First-principles data

We ran GGA-PBEsol on Hg2Mg2S5Zn in R3m, #160 (-2.25% biaxial strain parallel to (11-20), zero out-of-plane strain) and found that its computed bandgap energy is 0.55 eV.
When TiIn in P21/m is calculated with r2SCAN meta-GGA, the computed bandgap energy is 0.00 eV.
When AuCuSn in I4/mmm, #139 (+1.5% biaxial strain parallel to (001), zero out-of-plane strain) is calculated with r2SCAN meta-GGA, the computed bandgap energy is 0.00 eV.
We ran WC on SiV in P2_13, #198 and found that its computed bandgap energy is 0.00 eV.
When MgTe4Zn3 in P-43m, #215 is calculated with HSE06 hybrid DFT, the computed bandgap energy is 2.26 eV. As measured, MgTe4Zn3 (alloy, F-43m) has a band gap of 2.4 eV (UV-vis-NIR transmittance).
When AlAsGa2Sb2 in P3m1, #156 (under uniaxial strain of +2.25% in the [0001] direction) is calculated with r2SCAN meta-GGA, the computed bandgap energy is 0.00 eV.
When Al2Ga2PAs3 in Pmm2 is calculated with DSH, the computed bandgap energy is 2.08 eV.
When Al4AsP3 in P3m1, #156 is calculated with HSE06 hybrid DFT, the computed bandgap energy is 2.36 eV.